Formula & Space group & Case & Functional & Volume [Å³/atom] & experiment \\
\hline
MnPt$_4$CoNi$_3$ & Imm2 & (001)-plane biaxial strain: +3% & r2SCAN meta-GGA & 13.8 & - \\
V$_2$CrCo$_9$ & P4/mmm & - & HSE06 hybrid DFT & 10.2 & - \\
Ga2Al4Sb5P & P3m1 & - & PET-OMat-S (machine-learned potential) & 28.5 & - \\
beta-MoSi$_2$ & P6$_2$22 & -1% axial strain in the [11$\bar{2}$0] direction & DFT (PBEsol) & 13.2 & unstrained MoSi2 (I4/mmm): volume 13.42 Å³/atom (diffraction) \\